Computed values

Task: estimate the vdW-DF-cx result for rhombohedral BiLi2RbCl6 (space group R-3, no. 148).
Answer: calculated smallest direct gap 3.824 eV

Q: What does LDA give for cubic SnPdScLi (space group F-43m, no. 216)?
A: The calculated smallest direct gap is 0.934 eV.

Q: What does MS-B86bl give for a sheet of Te2SeO7 (space group Pmn21) (1 layer)?
A: The calculated smallest direct gap is 3.738 eV.

Task: estimate the HSE12s result for orthorhombic digallium pentatelluride (space group Cmc21, no. 36).
Answer: calculated smallest direct gap 1.393 eV
As measured, Ga2Te5 (I4/m) has a smallest direct gap of 1.36 eV (film, optical absorption corrected for scattering).

Q: What does optB88-vdW give for an ultrathin sheet of monoclinic AsSe2 (space group C2/m, no. 12) (2L)?
A: The calculated smallest direct gap is 1.187 eV.

Q: What does HSEsol give for orthorhombic arsenic dioxide (space group Pnma, no. 62)?
A: The calculated smallest direct gap is 5.648 eV.

Q: What does GGA-PBEsol give for the (100) surface of orthorhombic BiScO3 (space group Pnma, no. 62) (slab thickness = 11.7 Å)?
A: The calculated smallest direct gap is 2.554 eV.

Task: estimate the HSE12 result for the (100) surface of tetragonal AlGaBaTe4 (space group P4/nbm, no. 125) (slab thickness = 12.6 Å).
Answer: calculated smallest direct gap 2.448 eV

Task: estimate the HSE result for the (010) surface of monoclinic Al3In2PAs4 (space group Cm, no. 8) (slab thickness = 8.2 Å).
Answer: calculated smallest direct gap 1.870 eV

Q: What does HSE give for the (001) surface of monoclinic GaLiSi2O6 (space group C2/c, no. 15) (slab thickness = 5.0 Å)?
A: The calculated smallest direct gap is 3.610 eV.

Task: estimate the WC result for the (010) surface of In3PSb2 (space group Cm) (20.1 Å film).
Answer: calculated smallest direct gap 0.280 eV

Task: estimate the HSE result for UBi2O6 (space group P-3m1).
Answer: calculated smallest direct gap 3.399 eV